According to r²SCAN, RbBe2F5 (C2) has an E_form of -3.44 eV per atom. In the lab, PON (alloy, I-42d) shows a formation enthalpy of -371.7 kJ/mol (298 K, high-temperature solution calorimetry in sodium molybdate melt). At the r²SCAN level, PON (Cmmm, no. 65) (spin polarization neglected) shows an E_form of -0.90 eV per atom. At the r2SCAN+rVV10 level, Pb5S2I6 (C2/m, no. 12) shows an E_form of -0.72 eV per atom. At the r²SCAN level, Nb3Mn8Al5 intermetallic (I4/mmm, no. 139) shows an E_form of -0.25 eV per atom. According to HSEsol, TiCs2I2Br4 (I4/mmm, no. 139) has an E_form of -1.55 eV per atom. According to r2SCAN+rVV10, FeC2N2 (P-31m, no. 162) has an E_form of 0.21 eV per atom. At the r2SCAN+U level, Ca3CdCr8O16 (calcium cadmium chromium oxide) (Pm, no. 6) shows an E_form of -2.55 eV per atom. According to r²SCAN, Cu2ZnTcO6 (Cmmm) has an E_form of -0.93 eV per atom. According to r²SCAN, La3Cu2S2 (R-3m) has an E_form of -1.44 eV per atom. When NiO (Fm-3m) is measured, the formation enthalpy is -240.6 kJ/mol (298 K, composition NiO1.005). At the r2SCAN+U level, cubic NiO shows an E_form of -1.23 eV per atom. At the r²SCAN level, Ti2Ta3Si3 (P63/mcm) shows an E_form of -0.68 eV per atom. According to r2SCAN+rVV10, La4Y2Pb2C (lanthanum yttrium lead carbide) (I4/mmm, no. 139) has an E_form of -0.55 eV per atom. At the r²SCAN level, Ti3MnRh2Si3 (Amm2) shows an E_form of -0.89 eV per atom. When Bi2SnTe4 (R-3m) is measured, the formation enthalpy is -170.5 kJ/mol (298 K, EMF). According to HSEsol, Bi2SnTe4 (bismuth tin telluride) (R-3m, no. 166) has an E_form of -0.26 eV per atom. According to r²SCAN, Rb2C2O5 (P21, no. 4) has an E_form of -1.75 eV per atom. As measured, TlCuTe2 (phase not stated) has a formation enthalpy of -72.6 kJ/mol (298 K, EMF). According to r2SCAN+rVV10, TlCuTe2 (thallium copper telluride) (I-42d, no. 122) has an E_form of -0.14 eV per atom. According to r²SCAN, Al(SO4)(OH) (C2/c) has an E_form of -2.00 eV per atom. According to r²SCAN, NeBe3AlF9 (R32, no. 155) has an E_form of -3.34 eV per atom. At the r²SCAN level, TlCu2VS4 (thallium copper vanadium sulfide) (I-4, no. 82) shows an E_form of -0.68 eV per atom. According to HSEsol, defect chalcopyrite CdAl2Te4 (I-4) has an E_form of -0.57 eV per atom. According to r2SCANh, SrMgCdP2 (strontium magnesium cadmium phosphide) (P3m1, no. 156) has an E_form of -0.98 eV per atom. According to GGA-PBE, MgPbSiO4 (P1, no. 1) has an E_form of -2.28 eV per atom. At the r2SCAN+U level, V2MnAg2BaO8 (P-3, no. 147) shows an E_form of -2.14 eV per atom. At the r²SCAN level, EuLuCuS3 (europium lutetium copper sulfide) (Cmcm, no. 63) shows an E_form of -1.90 eV per atom.